At the r2SCAN level, Mg₂PbZnTe₄ [Pm] (uniaxial strain ∥ [100]: +0.5%) shows a volume of 34.2 Å³/atom. According to r2SCAN+rVV10, C₆H₈Cl₂N₂Ni [P2/c] has a volume of 10.7 Å³/atom. According to r2SCAN, MgBeZn₄Se₆ [P3m1] has a volume of 22.4 Å³/atom. According to PBEsol, CaCrF₆ [R3̄] (remark: doubtful: two programs disagree under PBEsol) has a volume of 15.8 Å³/atom. Experiment gives it a volume of 14.54 Å³/atom (diffraction). According to HSE12s, TaPd6Zn [P4/mmm] has a volume of 14.9 Å³/atom. At the PBEsol level, Mg₂Hg₂S₃Te [R3m] shows a volume of 26.4 Å³/atom. According to r2SCAN, Pd₅Zn₃ [Cmmm] ((010)-plane biaxial strain: +3%) has a volume of 14.7 Å³/atom. According to PBEsol, Sc₃CoMn₂ [P4/mmm] has a volume of 15.6 Å³/atom. According to r2SCAN, Pd₅SnPb [P4/mmm] (uniaxial strain ∥ [001]: -1%) has a volume of 17.9 Å³/atom. According to PET-MAD-S 1.6 (machine-learned potential), Ta4Rh [I4/m] (-3% biaxial strain in the (001) plane) has a volume of 16.6 Å³/atom. At the HSE06 level, Zr₄Pd₅In [P4/mmm] shows a volume of 18.5 Å³/atom. At the GFN1-xTB (tight binding) level, Ti₆O [P3̄1c] ((101̄0)-plane biaxial strain: +2.4%) shows a volume of 16.2 Å³/atom. In experiments on unstrained Ti6O (P-31c), the volume is 15.49 Å³/atom (diffraction). According to PET-OMat-S (machine-learned potential), MgAg₂TiSe₄ [I4̄] has a volume of 26.7 Å³/atom. At the rVV10 level, CH₅NS₂ [Pc] (under 4 GPa pressure) shows a volume of 10.8 Å³/atom. According to MACE-MPA-0 (machine-learned potential), BeHgMgS3 [Imm2] has a volume of 21.1 Å³/atom. According to HSE06, Ca₂LaYMg₄Si₄ [C2/m] has a volume of 22.5 Å³/atom. According to PBEsol, Zr₆AlCrO₂ [Amm2] (under 8 GPa pressure) has a volume of 15.6 Å³/atom. At the r2SCAN level, CuZnAs [P6₃mc] ((112̄0)-plane biaxial strain: -1.5%) shows a volume of 17.4 Å³/atom. According to rev-vdW-DF2, PbGe₂Br₆ [C2/m] has a volume of 31.7 Å³/atom. At the PBEsol level, RuRh4Ni5 [P3m1] (+2.25% biaxial strain in the (0001) plane) shows a volume of 12.5 Å³/atom. At the PBEsol level, MgZnHg₄S₆ [Cm] shows a volume of 23.8 Å³/atom. At the MACE-MPA-0 (machine-learned potential) level, Na₃BrI₂ [Cm] shows a volume of 42.5 Å³/atom. At the r2SCAN level, Cd₃Zn₂Te₅ [Cm] ((100)-plane biaxial strain: -1.6%) shows a volume of 31.8 Å³/atom. At the r2SCAN+D3(BJ) level, HfPtSe₄ [P1] (33% unlike-species pairs, Cm ordering) shows a volume of 23.9 Å³/atom.